Formula; Space group; System; Theory; Calculated band gap [eV]; expt.
φ-In2Ag; -; biaxially strained by +0.8% in the (001) plane; LAK; 0.00; unstrained In2Ag (C16, I4/mcm): band gap 0 eV (a metal, no gap)
rhombohedral ordered Ga0.5Al1.5O3; R3, #146; under +6.75% shear between [1-100] and [11-20]; PBE+D3; 4.39; Ga0.5Al1.5O3 (alloy, R-3c): band gap 7.88 eV (film, XPS energy-loss onset)